Simulation summary

Formula  Symmetry  Case  Functional  Remark  Result  measured
Sr<sub>2</sub>AgO<sub>4</sub>  I4/mmm  -  AM05  doubtful  density of states within about 0.2 eV of the Fermi level 0.211 states/eV per atom  -
MoSSe  Cm  2D sheet, 3 layers  r2SCAN+D3(BJ)  -  cleavage energy 0.4 J/m2  -
LiNbO3-type LiTaO<sub>3</sub>(11-20)  -  5.2 Å film  GGA-PBE  -  calculated band gap 3.9 eV  bulk LiTaO3 (R3c): band gap = 4.5 eV (UV absorption edge)
zinc-blende SnC  F-43m  (110) surface, 5.4 Å film, hydrogen-capped  WC  -  electron affinity 2.3 eV  -
hcp Zn(0001)  P6<sub>3</sub>/mmc  21.6 Å film  PET-OMat-S (machine-learned potential)  -  surface energy 0.4 J/m2  surface energy = 0.575 J/m² (hcp, single crystal, (0001) face, cleavage)
TiSeTe  P3m1  -  PBE+D3(BJ)  -  volume 23 Å³/atom  -
YIn<sub>2</sub>N<sub>3</sub>(0 1 0)  Immm  4.8 Å film  GGA-PBEsol  -  mean distance to the nearest neighbour 2.308 Å; distance between the film's outermost nuclei 2.449 Å; shortest distance between two atoms 2.308 Å  -
La2Pt3AuSn4  Amm2  -  GGA-PBEsol  -  energy of formation -0.8 eV/atom  -